First-principles data

Q: What does r²SCAN give for orthorhombic RuTaO4 (No. 65)?
A: The density of states within about 0.2 eV of the Fermi level is 0.404 states/eV per atom, the spin polarisation near the Fermi level is -79.56 % and the largest spin moment on one atom is 0.595 μB.

Task: estimate the r²SCAN result for orthorhombic SnGe (No. 53) ((001) biaxial strain, ε = -0.5%).
Answer: density of states within about 0.2 eV of the Fermi level 0.070 states/eV per atom, energy relative to the unstrained cell 0.524 meV/atom and mean in-plane stress, positive in tension -0.466 GPa

Task: estimate the TPSS result for orthorhombic TaVWN3 (No. 38) (under uniaxial strain of -1.2% in the [001] direction).
Answer: density of states within about 0.2 eV of the Fermi level 0.414 states/eV per atom

Q: What does RPBE give for CsCl-type iron monoaluminide (under uniaxial strain of -2% in the [001] direction)?
A: The density of states within about 0.2 eV of the Fermi level is 1.151 states/eV per atom, the mean Fermi velocity is 2.908 10⁵ m/s, the spin polarisation near the Fermi level is -78.17 %, the largest spin moment on one atom is 0.771 μB, the energy relative to the unstrained cell is 2.275 meV/atom and the uniaxial stress, positive in tension is -2.805 GPa.
As measured, unstrained FeAl (Pm-3m) has an ordered moment of 0 μB (for Fe).

Q: What does GGA-PBEsol give for LiWO3 (R-3c)?
A: The density of states within about 0.2 eV of the Fermi level is 0.266 states/eV per atom, the shear modulus (Hill average) is 92.09 GPa, the Young's modulus (Hill average) is 229.7 GPa, the elastic constant C11 is 272.2 GPa, the elastic constant C12 is 49.89 GPa and the elastic constant C13 is 116.8 GPa.

Task: estimate the GGA-PBE result for hexagonal LiNiGa (No. 189).
Answer: density of states within about 0.2 eV of the Fermi level 0.395 states/eV per atom

Task: estimate the GGA-PBE result for a two-dimensional structure of Hf4SeS3Te4 (+2% in-plane biaxial strain) (remark: doubtful).
Answer: density of states within about 0.2 eV of the Fermi level 0.128 states/eV per atom

Q: What does GGA-PBEsol give for tetragonal Ti4Ru5Ni (No. 123) ((110) biaxial strain, ε = -1.5%)?
A: The density of states within about 0.2 eV of the Fermi level is 0.787 states/eV per atom, the spin polarisation near the Fermi level is -10.25 %, the largest spin moment on one atom is 0.541 μB, the energy relative to the unstrained cell is 8.628 meV/atom and the mean in-plane stress, positive in tension is -6.882 GPa.

Q: What does GGA-PBE give for monoclinic MgCd2 (No. 12) ((001) biaxial strain, ε = +1%)?
A: The density of states within about 0.2 eV of the Fermi level is 0.290 states/eV per atom.

Q: What does LDA give for Sn4C3Ge (P3m1) (-1.2% biaxial strain in the (11-20) plane)?
A: The density of states within about 0.2 eV of the Fermi level is 0.153 states/eV per atom, the energy relative to the unstrained cell is 3.265 meV/atom and the mean in-plane stress, positive in tension is -2.629 GPa.

Task: estimate the GGA-PBE result for CoRhIr2Cu2 (Pmm2).
Answer: density of states within about 0.2 eV of the Fermi level 1.198 states/eV per atom, spin polarisation near the Fermi level 0.63 % and largest spin moment on one atom 1.573 μB

Task: estimate the GGA-PBE result for orthorhombic SrFePt (No. 74).
Answer: density of states within about 0.2 eV of the Fermi level 0.757 states/eV per atom, spin polarisation near the Fermi level -49.05 % and largest spin moment on one atom 2.579 μB

Q: What does PBEsol+SOC give for LaHg2 (P6/mmm)?
A: The density of states within about 0.2 eV of the Fermi level is 0.687 states/eV per atom and the mean Fermi velocity is 5.347 10⁵ m/s.

Task: estimate the GGA-PBE result for MgZnCu (Imma) (+1.2% uniaxial strain along [100]).
Answer: density of states within about 0.2 eV of the Fermi level 0.253 states/eV per atom and uniaxial stress, positive in tension 1.701 GPa

Q: What does r²SCAN give for TaNbC2 (Imm2)?
A: The density of states within about 0.2 eV of the Fermi level is 0.790 states/eV per atom and the mean Fermi velocity is 3.232 10⁵ m/s.

Q: What does LDA give for orthorhombic CuO2 (copper peroxide) (No. 63) (at a pressure of 20 GPa)?
A: The density of states within about 0.2 eV of the Fermi level is 0.761 states/eV per atom.